First-principles data

- LaLuSc2O6 (space group R32): GGA-PBEsol calculated smallest direct gap 3.758 eV
- SnGeO4 (space group Pmn21), +2% biaxial strain in the (010) plane: HSE06@PBE calculated smallest direct gap 2.006 eV
- GaTe, freestanding sheet, on the lattice of GaSe: GGA-PBE calculated smallest direct gap 2.153 eV
- InGa2AlP4 (space group P-4m2): GGA-PBE calculated smallest direct gap 1.451 eV
- PbSi5Ge6 (space group Cm): HSE calculated smallest direct gap 0.531 eV
- LuYO2F2 (space group R3m): HSE calculated smallest direct gap 6.861 eV
- ZnTe (space group P63mc), -0.5% uniaxial strain along [0001]: r2SCANh calculated smallest direct gap 2.564 eV [lab value: unstrained ZnTe (sphalerite, F-43m): band gap = 2.25 eV (at Γ)]
- SnGe2SiO8 (space group C2/m), +0.5% biaxial strain in the (001) plane: GGA-PBEsol calculated smallest direct gap 1.747 eV
- CuSbPCl (space group P3m1): LDA calculated smallest direct gap 0.779 eV
- 1T-SnSe2 (space group P-3m1), +2.25% uniaxial strain along [11-20]: GW (G0W0@PBE) calculated smallest direct gap 1.040 eV [lab value: unstrained SnSe2 (CdI2 type (C6), P-3m1): smallest direct gap = 1.62 eV (direct transition, optical absorption)]
- 4H-SiC (space group P63mc), -2.4% biaxial strain in the (0001) plane, other dimensions held: HSE06@PBE calculated smallest direct gap 4.354 eV [lab value: unstrained SiC (3C, F-43m): smallest direct gap = 6.0 eV (298 K)]
- In2GaAlO6 (space group P-6m2), +2.4% biaxial strain in the (0001) plane: PBE0@PBE calculated smallest direct gap 4.291 eV
- 4H diamond (C): vdW-DF-C09 calculated smallest direct gap 5.306 eV [lab value: C (Fd-3m): smallest direct gap = 7.3 eV (ultraviolet reflectance with Kramers-Kronig analysis)]
- CuBiO2 (space group Pnma): PBE+U calculated smallest direct gap 1.011 eV
- KLaTi2O6 (space group Amm2): PW91 calculated smallest direct gap 2.319 eV
- Al2SeS (space group Pmn21): GGA-PBE calculated smallest direct gap 1.778 eV
- YInAlN3 (space group P3m1), on the lattice of ScInAlN3: r²SCAN calculated smallest direct gap 2.196 eV
- Cs2AgLaCl6 (space group Fm-3m): HSEsol calculated smallest direct gap 5.374 eV
- BaSrFeH6 (space group F-43m): LAK calculated smallest direct gap 2.184 eV
- LaYO3 (space group P3m1): GW (G0W0@PBE) calculated smallest direct gap 6.178 eV
- Hf3Se5S, freestanding sheet: GGA-PBE calculated smallest direct gap 1.533 eV
- Sb2Se2Te (space group R-3m): HSE06@PBE calculated smallest direct gap 0.509 eV
- Ge5Si (space group I-4m2): r²SCAN calculated smallest direct gap 0.739 eV
- ScOBiS2 (space group P4/nmm): r2SCAN+D3(BJ) (remark: doubtful: the k-points may have missed a band edge, or a crossing of bands) calculated smallest direct gap 1.018 eV